Computed values

Compound  Symmetry  System  experimental value  Method  Volume [Å³/atom]
SrB2S4  R-3  -  volume = 21.93 Å³/atom (diffraction)  HSE  23
Al2In2NAs3  P3m1  -  -  r²SCAN  22
HfLiRbF6  P312  -  -  vdW-DF-C09  17
Ge4Si3  R3m  -  -  r²SCAN  22
TiGe  P213  -  -  GGA-PBEsol  16
ZnMn2TiO6  R3  -0.75% biaxial strain in the (0001) plane  -  PET-OMat-S (machine-learned potential)  11
Ga8Te5Se3  Pm  47% unlike-species pairs, Pm ordering  -  r²SCAN+D3(BJ)  28
C18H12CuS12  P-1  +0.75% equibiaxial strain in (010)  unstrained C18H12CuS12 (P-1): volume = 12.90 Å³/atom (293 K, diffraction)  r²SCAN+rVV10  13